Ti6CN5 in C2/m, #12, (010)-oriented surface, 4.5 Å film
functional: optB88-vdW
density of states within about 0.2 eV of the Fermi level: 0.434 states/eV per atom

ReNa2Br6, freestanding sheet
functional: DFT-PBEsol
formation energy: -0.98 eV per atom

2H-InAs
functional: hybrid DFT (HSE06)
calculated band gap: 0.50 eV
experiment: InAs (wurtzite, P63mc): band gap = 0.48 eV (nanostructure, 10 K, polarized photocurrent spectroscopy)

Zr2Al4C5 in R-3m, #166, neutral aluminum monovacancy (V_Al) (site 1 of 2), 44-atom cell
functional: DFT (r2SCAN)
density of states within about 0.4 eV of the Fermi level: 0.097 states/eV per atom